Simulation summary

formula & space group & case & experimental value & functional & remark & result \\
\hline
B1 CsI & - & - & CsI (Pm-3m): highest zone-centre phonon = 63.71 cm⁻¹ (measured phonon dispersion) & LAK & without LO-TO splitting & highest-frequency Γ mode without LO–TO splitting 70 cm⁻¹ \\
orthorhombic Sr$_3$P$_4$ & Fdd2 & - & - & r2SCAN & - & enthalpy of formation -1.14 eV/atom \\
monoclinic TiNiNa$_2$O$_4$ & P2/m & (100) biaxial strain, ε = -0.75% & - & PBE & - & maximum atom-resolved spin moment 1.550 μB; energy relative to the unstrained structure 1.097 meV atom⁻¹; mean biaxial stress (tension positive) -1.813 GPa \\
TiBr3 & - & sheet, -0.75% biaxial strain in its plane & - & HSE06 & - & maximum atom-resolved spin moment 0.922 μB \\
trigonal ordered AlAs$_{0.5}$Sb$_{0.5}$ & P3m1 & - & - & optB88-vdW & without LO-TO splitting & highest-frequency Γ mode without LO–TO splitting 347 cm⁻¹ \\
orthorhombic Sn$_6$Fe$_3$Sr & Cmcm & - & - & PBE & - & net magnetic moment μ 0.34 μ_B/atom \\
monoclinic NbTaCN & Pm & - & - & PBE & - & mean density of states in a window of roughly ±0.2 eV centred on E$_F$ 0.576 states/eV per atom \\
monoclinic VTaAl$_2$O$_8$ & P2 & - & - & r2SCAN+rVV10 & doubtful & harmonic average of the effective mass of holes over crystal directions 1.246 m_e \\
Pd$_{2}$IrNiGe$_{2}$ & P$\bar{6}$m2 & - & - & LDA & doubtful: it includes the strain energy of another functional's geometry & enthalpy of formation -0.27 eV/atom \\
anatase-type ZrO$_2$ & - & (001) biaxial strain, ε = +1.5% & unstrained ZrO2 (monoclinic, P21/c): smallest direct gap = 5.3 eV (electron energy loss spectroscopy) & PBEsol & - & computed minimum direct band gap 3.955 eV \\
hexagonal SnNi$_5$Pr & P6$_3$/mmc & - & - & PBE & - & mean atomic volume 14.8 Å3/atom \\
InAlSb2 & P-4m2 & +1% uniaxial strain along [100] & - & PET-MAD-S 1.6 (machine-learned potential) & - & mean atomic volume 32.3 Å3/atom \\
monoclinic PdPtIr$_2$Si$_4$ & Pm & +1.6% (001) biaxial strain, out-of-plane dimension fixed & - & optB86b-vdW & - & mean density of states in a window of roughly ±0.2 eV centred on E$_F$ 0.171 states/eV per atom \\
Cs2SnPbI6 & P4/mmm & - & - & PET-MAD-S 1.6 (machine-learned potential) & - & mean atomic volume 49.7 Å3/atom \\
orthorhombic LaLiGeP$_2$ & Pmmm & at the lattice parameters of LiLaSnP$_2$ & - & PBEsol & - & mean density of states in a window of roughly ±0.2 eV centred on E$_F$ 0.306 states/eV per atom \\
tetragonal RuNbSr$_2$O$_6$ & I4/m & - & - & HSEsol & - & maximum atom-resolved spin moment 0.823 μB \\